| crystal | symmetry | method | calculated electronic band gap [eV] | observed |
|---|---|---|---|---|
| SrMgO2 | I41/amd | HSE | 4.9 | - |
| AgC₂Na | P6̄m2 | GGA-PBEsol | 2.4 | - |
| CdHg₃STe₃ | Amm2 | r²SCAN+D4 | 0.0 | - |
| CaGeSe₄Zn | I4̄ | r²SCAN+D3(BJ)-ATM | 2.3 | - |
| trisilver arsenate | R3c | HSE | 1.5 | Ag3AsO4 (P-43n): optical gap = 1.55 eV (from a Tauc plot for direct transitions, at an unstated temperature, by diffuse reflectance, on a powder) |
| Ba₄BrI₄P | C2/m | revPBE0 | 3.2 | - |
| C₄Nb₂TaW | Pmm2 | HSE | 0.0 | - |
| AlMg₃Y₃Zn₂ | P6̄2m | HSEsol | 0.0 | - |